Simulation summary

## Nb5In (P4/mmm), under biaxial strain of +1.2% in the (001) plane
hybrid DFT (HSE06) results
DOS within ~0.2 eV of EF: 0.638 states/eV per atom
strain-induced change in total energy: 4.712 meV per atom
avg. in-plane stress (+ = tension): 3.399 GPa

## Ti2Ru3IrAl2 (I-4m2)
DFT-PBEsol results
DOS within ~0.2 eV of EF: 0.519 states/eV per atom
Hill shear modulus: 115.7 GPa
modulus of elasticity (Hill average): 298.4 GPa
elastic constant C11: 387.7 GPa
elastic constant C12: 163.8 GPa
elastic constant C13: 157.8 GPa

## Zr2NbIr (Ama2)
DFT (LDA) results
DOS within ~0.2 eV of EF: 0.974 states/eV per atom

## NbVAu2 (P4/mmm)
DFT (LDA) results
DOS within ~0.2 eV of EF: 1.179 states/eV per atom
mean magnitude of the group velocity on the Fermi surface: 3.409 10⁵ m/s

## Ba2CdIn (Fm-3m), on the lattice of Ba2ZnIn
r²SCAN+D4 results
DOS within ~0.2 eV of EF: 0.749 states/eV per atom
mean magnitude of the group velocity on the Fermi surface: 4.831 10⁵ m/s

## HfPd2P2 (P-3m1)
DFT (r2SCAN) results
DOS within ~0.2 eV of EF: 0.596 states/eV per atom
orientationally averaged unscreened plasma frequency: 5.885 eV
basal-plane Drude plasma energy ħω_p: 5.774 eV
bare c-axis plasma frequency ωp,c: 6.102 eV
orientation-averaged ρλ product: 8.930 10⁻¹⁶ Ω m²
(ρλ)_ab: 9.226 10⁻¹⁶ Ω m²

## TaNbSi2As2 (P4mm)
WC results
DOS within ~0.2 eV of EF: 0.227 states/eV per atom

## fluorite-type lanthanum dihydride (Fm-3m), under biaxial strain of +2% in the (110) plane
DFT-PBEsol results
DOS within ~0.2 eV of EF: 0.328 states/eV per atom
mean magnitude of the group velocity on the Fermi surface: 4.954 10⁵ m/s
orientationally averaged unscreened plasma frequency: 3.855 eV
orientation-averaged ρλ product: 17.13 10⁻¹⁶ Ω m²
strain-induced change in total energy: 4.879 meV per atom
avg. in-plane stress (+ = tension): 2.599 GPa
measured: LaH2 (Fm-3m): plasma energy 3.88 eV (film, ellipsometry)

## PdB (Cmcm)
TM results
DOS within ~0.2 eV of EF: 0.330 states/eV per atom
mean magnitude of the group velocity on the Fermi surface: 5.444 10⁵ m/s

## Ta3Ru4Cu (Pmmm)
HISS results
DOS within ~0.2 eV of EF: 0.081 states/eV per atom

## MgPtAs (F-43m)
N12 results
DOS within ~0.2 eV of EF: 0.421 states/eV per atom
mean magnitude of the group velocity on the Fermi surface: 7.149 10⁵ m/s
orientationally averaged unscreened plasma frequency: 5.899 eV
orientation-averaged ρλ product: 11.07 10⁻¹⁶ Ω m²

## Sn3Si2C3 (Fmm2)
hybrid DFT (HSE06) results
DOS within ~0.2 eV of EF: 0.325 states/eV per atom

## PbGe (Imm2)
hybrid DFT (HSE06) results
DOS within ~0.2 eV of EF: 0.110 states/eV per atom

## NbNiGe (F-43m), in the unit cell of NbNiSn
TPSS results
DOS within ~0.2 eV of EF: 1.143 states/eV per atom
mean magnitude of the group velocity on the Fermi surface: 2.544 10⁵ m/s
largest local magnetic moment (spin contribution): 0.000 Bohr magnetons

## TiNbCN (P-3m1)
HSE12 results
DOS within ~0.2 eV of EF: 0.160 states/eV per atom

## WInO4 (Cmmm), under biaxial strain of +1% in the (001) plane
DFT (LDA) results
DOS within ~0.2 eV of EF: 0.229 states/eV per atom
strain-induced change in total energy: 2.156 meV per atom
avg. in-plane stress (+ = tension): 3.170 GPa

## D03 Mn3Ga (Fm-3m)
r²SCAN+rVV10 results
remark: not the ground state
DOS within ~0.2 eV of EF: 0.843 states/eV per atom
mean magnitude of the group velocity on the Fermi surface: 3.436 10⁵ m/s
spin polarization ratio near the Fermi energy: -45.27 %
largest local magnetic moment (spin contribution): 3.544 Bohr magnetons
measured: Mn3Ga (I4/mmm): ordered moment 2 μB (powder, for Mn, neutron diffraction)

## rhombohedral antimony (R-3m), under biaxial strain of +1% in the (11-20) plane
r²SCAN+D3(BJ)-ATM results
remark: doubtful: the k-mesh, or the interpolation on it, may be too coarse
DOS within ~0.2 eV of EF: 0.053 states/eV per atom

## FeRh2In (P4/mmm), under uniaxial strain of -4.5% in the [100] direction
N12 results
DOS within ~0.2 eV of EF: 0.783 states/eV per atom
mean magnitude of the group velocity on the Fermi surface: 2.580 10⁵ m/s
spin polarization ratio near the Fermi energy: -68.22 %
largest local magnetic moment (spin contribution): 3.006 Bohr magnetons
strain-induced change in total energy: 5.751 meV per atom
tension-positive uniaxial stress: -3.376 GPa

## LaIrGe3 (I4mm)
DFT-PBEsol results
DOS within ~0.2 eV of EF: 0.308 states/eV per atom

## BeSiB (F-43m)
DFT (LDA) results
DOS within ~0.2 eV of EF: 0.373 states/eV per atom
mean magnitude of the group velocity on the Fermi surface: 9.387 10⁵ m/s

## Ta5Rh (P4/mmm), under biaxial strain of +2% in the (001) plane
WC results
DOS within ~0.2 eV of EF: 0.799 states/eV per atom
strain-induced change in total energy: 12.86 meV per atom
avg. in-plane stress (+ = tension): 5.992 GPa

## InSn2 (Pnnm), on the lattice of AuSn2
hybrid DFT (HSE06) results
remark: doubtful
DOS within ~0.2 eV of EF: 0.541 states/eV per atom

## CdGa3 (P4/mmm)
rSCAN results
DOS within ~0.2 eV of EF: 0.339 states/eV per atom
mean magnitude of the group velocity on the Fermi surface: 14.17 10⁵ m/s

## TaInS2 (P-6m2), under uniaxial strain of +1.2% in the [0001] direction
hybrid DFT (HSE06) results
DOS within ~0.2 eV of EF: 0.340 states/eV per atom
mean magnitude of the group velocity on the Fermi surface: 5.372 10⁵ m/s

## Zr2TiCu (P4/mmm)
DFT-PBEsol results
DOS within ~0.2 eV of EF: 0.787 states/eV per atom
mean magnitude of the group velocity on the Fermi surface: 3.053 10⁵ m/s
Hill shear modulus: 46.62 GPa
modulus of elasticity (Hill average): 123.4 GPa
elastic constant C11: 181.8 GPa
elastic constant C12: 63.69 GPa

## MoRu2Ni (P4/mmm)
HSE12s results
DOS within ~0.2 eV of EF: 0.400 states/eV per atom
mean magnitude of the group velocity on the Fermi surface: 7.104 10⁵ m/s

## Ba2Ni2In (R-3m)
DFT-PBEsol results
DOS within ~0.2 eV of EF: 0.967 states/eV per atom
elastic constant C11: 64.11 GPa
elastic constant C12: 32.13 GPa
elastic constant C13: 3.56 GPa
elastic constant C33: 21.58 GPa
elastic constant C44: -5.15 GPa

## Sc3NiZn2 (P4/mmm)
DFT (r2SCAN) results
DOS within ~0.2 eV of EF: 0.684 states/eV per atom
orientationally averaged unscreened plasma frequency: 4.816 eV
basal-plane Drude plasma energy ħω_p: 4.968 eV
bare c-axis plasma frequency ωp,c: 4.498 eV
orientation-averaged ρλ product: 10.33 10⁻¹⁶ Ω m²
(ρλ)_ab: 9.950 10⁻¹⁶ Ω m²

## InB3Sb4 (R3m), at 10 GPa
DFT (LDA) results
DOS within ~0.2 eV of EF: 0.270 states/eV per atom

## Fe3Rh (Pm-3m)
TASK results
remark: not the ground state
DOS within ~0.2 eV of EF: 0.786 states/eV per atom
mean magnitude of the group velocity on the Fermi surface: 3.228 10⁵ m/s
spin polarization ratio near the Fermi energy: -77.10 %
largest local magnetic moment (spin contribution): 3.218 Bohr magnetons

## CoNiSi2 (Pmc21)
r²SCAN-L results
DOS within ~0.2 eV of EF: 0.326 states/eV per atom